First-principles data

DFT-PBEsol gives tetragonal ordered PbS0.5Te0.5 [P4/mmm] a volume of 29.8 Å³ per atom.

DFT-HSE06 predicts that SrAu2Ga2 [P4/nmm] (at 1 GPa) has a computed band gap of 0.00 eV.

DFT-HSE06 predicts that LaSe2 [Pma2] has a computed band gap of 0.64 eV. As measured, LaSe2 (P21/c) has a band gap of 1.06 eV (film, optical transmission).

PET-OMat-S (machine-learned potential) predicts that Nb7Ni6 μ phase (at a pressure of 5 GPa) has a volume of 14.3 Å³ per atom.

DFT (LDA) predicts that CrCo4Ga3 [P4/mmm] has an orbital moment of the most magnetic element of 0.006 μB, a Poisson's ratio (Hill average) of 0.351, a longitudinal speed of sound in a polycrystal of 5.931 km/s, a transverse speed of sound in a polycrystal of 2.842 km/s and an elastic Debye temperature of 427.6 K.

revTPSS predicts that trigonal Y-Pt-Pd-Al compound Y2Pt3PdAl2 [P3m1] (remark: doubtful: it includes the strain energy of another functional's geometry) has a formation energy of -1.07 eV per atom.

DFT-PBEsol predicts that FeNi2Ga [P4/mmm] (at 2.5 GPa) has a lattice constant a of 3.556 Å, a lattice constant c of 3.527 Å, a density of 9.047 g/cm³, a mean distance to the nearest neighbour of 2.504 Å, a shortest distance from Ga to its first shell of neighbours of 2.504 Å and a longest distance from Ga to its first shell of neighbours of 2.514 Å.

DFT-PBEsol gives CsRbH2 [P4/mmm] (+2.4% biaxial strain in the (110) plane, other dimensions held) (remark: without LO-TO splitting) a highest zone-center phonon frequency of 690 cm⁻¹.

rVV10 gives C22H24Se4 [P-1] (on the lattice of C22H24S4) a lowest optical phonon at the zone centre (negative if imaginary) of -26.17 cm⁻¹.

DFT-PBEsol predicts that tetragonal Y-Ti-Ir compound YTi2Ir2 [I4/mmm] has a density of states within about 0.2 eV of the Fermi level of 0.947 states/eV per atom.

PBEsol+SOC predicts that monoclinic SrCo2NiF8 (strontium cobalt nickel fluoride) [P2/m] (remark: not the ground state) has a largest spin moment on one atom of 2.706 μB and a largest orbital moment on one atom, in size of 0.238 μB.

DFT-HSE06 gives V5W2 [R-3m] (on the lattice of Ta5W2) a density of states within about 0.2 eV of the Fermi level of 0.891 states/eV per atom.

DFT-r2SCAN predicts that Cr3C2 [Cmcm] (+1.2% uniaxial strain along [010]) has a lattice constant a of 2.804 Å, a lattice constant b of 9.282 Å, a lattice constant c of 6.812 Å, a density of 6.745 g/cm³, a mean distance to the nearest neighbour of 1.957 Å and a shortest distance from Cr to its first shell of neighbours of 1.933 Å. When unstrained Cr3C2 (Pnma) is measured, the density is 6.7 g/cm³ (298 K).

PET-MAD-S 1.6 (machine-learned potential) predicts that monoclinic Pb5SnS6 (lead tin sulfide) [P2/m] (at a pressure of 1.5 GPa) has a volume of 25.8 Å³ per atom.

DFT (LDA) predicts that orthorhombic Ca2HfS4 (calcium hafnium sulfide) [Pbam] has a mean electron effective mass of 0.53 electron masses.

optB86b-vdW predicts that tetragonal ScNi2B2C (scandium nickel borocarbide) [I4/mmm] has a volume of 10.1 Å³ per atom.